formula & symmetry & system & functional & remark & theoretical VBM–CBM gap [eV] & lab value \\
\hline
rhombohedral CsLaS$_{2}$ & R3m & - & DFT-HSE06 & - & 3.52 & - \\
monoclinic Ba$_{2}$Y$_{2}$O$_{5}$ & C2/m & -3% uniaxial deformation along [100] & r2SCAN+D3(BJ)-ATM & - & 3.22 & - \\
Cl & I4/m & - & HSE06+D3 & doubtful: two programs disagree under rVV10 & 4.19 & - \\
Ag2ZnSiS4 & Pmn21 & +2% biaxial strain in the (001) plane & DFT-HSE06 & - & 2.53 & unstrained Ag2ZnSiS4 (Pc): optical gap 3.28 eV \\
BaCuAgSnS3Se & P1 & - & DFT-r2SCAN & - & 1.08 & - \\
tetragonal ordered In$_{0.6}$Al$_{0.4}$P & I$\bar{4}$m2 & under biaxial strain of -2% in the (001) plane & HISS & - & 2.32 & In0.6Al0.4P (alloy, P63mc): band gap 2.23 eV (nanostructure, 300 K, photoluminescence) \\
monoclinic PbMg$_{2}$ZnSe$_{4}$ & Pm & cell parameters taken from PbCd$_{2}$ZnSe$_{4}$ & SCAN & - & 1.17 & - \\
cubic TiMoNiAl & F$\bar{4}$3m & - & DFT-PBEsol & - & 0.00 & - \\